First-principles data

Formula	Symmetry	Functional	Remark	Result	expt.
Sn4Pd3MnLa2	P-4m2, tetragonal	r2SCAN	-	relative change in magnetic moment per unit volumetric strain, (dM/M)/(dV/V) 0.29; B 90.7 GPa	-
GaIrCoSc	F-43m, cubic	r2SCAN	-	plasma frequency 2.81 eV; v_F,rms 3.76 ×10⁵ m/s; ρλ 25.9 ×10⁻¹⁶ Ω m²	-
ordered Cs2Rb0.5K0.5Bi	P-6m2, hexagonal	r2SCAN+rVV10	-	formation energy per atom -0.52 eV/atom	-
VP2O7	Fdd2	r2SCAN+U	-	largest local spin moment inside an integration sphere 0.72 μ_B; average spin splitting in the highest 1 eV of occupied states 0.001 eV; mean spin splitting ⟨ΔE_s⟩ of the empty bands (lowest 1 eV) 0.004 eV; stabilization energy of the best altermagnetic state over the best competing magnetic state 0.3 meV per magnetic atom	-
Cu3SbSe4	Pmn21, orthorhombic	r2SCAN	metallic, and in good metals electrons carry most of the heat	Pugh's ductility index (B/G) 2.66; longitudinal wave speed c_L 4.10 km/s; transverse sound velocity 2.05 km/s; v_m 2.30 km/s; Debye temperature T_D 242 K; κ_L,min 0.57 W m-1 K-1	Cu3SbSe4 (I-42m): longitudinal speed of sound 3.976 km/s (polycrystal, 96.6% dense, 295 K, sound velocity measurement), transverse speed of sound 2.012 km/s (polycrystal, 96.6% dense, 295 K, sound velocity measurement), mean speed of sound 2.256 km/s (polycrystal, 96.6% dense, 295 K, from measured longitudinal and transverse sound velocities), Debye temperature 238 K (polycrystal, 96.6% dense, from elastic constants, from sound velocities measured at room temperature)
ScLa3Se4	Cmmm, orthorhombic	r2SCAN+rVV10	-	shortest Sc–Se distance 2.81 Å; shortest La–Se distance 2.97 Å	-
AcV3O9	C2221	r2SCAN	-	E_hull 14 meV/atom; cohesive energy E_c 6.16 eV/atom; density ρ 3.91 g/cm³; energy of formation including the spin-orbit interaction -2.838 eV/atom	-
AlRu5Y2Si2	P4/mbm, tetragonal	r2SCAN	-	Y 4d orbital occupancy per atom 2.0; DOS-weighted average of E − E_F over occupied Y 4d states -2.40 eV; Ru 4d orbital occupancy per atom 7.5; DOS-weighted average of E − E_F over occupied Ru 4d states -2.07 eV; Al 3p orbital occupancy per atom 2.1; DOS-weighted average of E − E_F over occupied Al 3p states -2.64 eV	-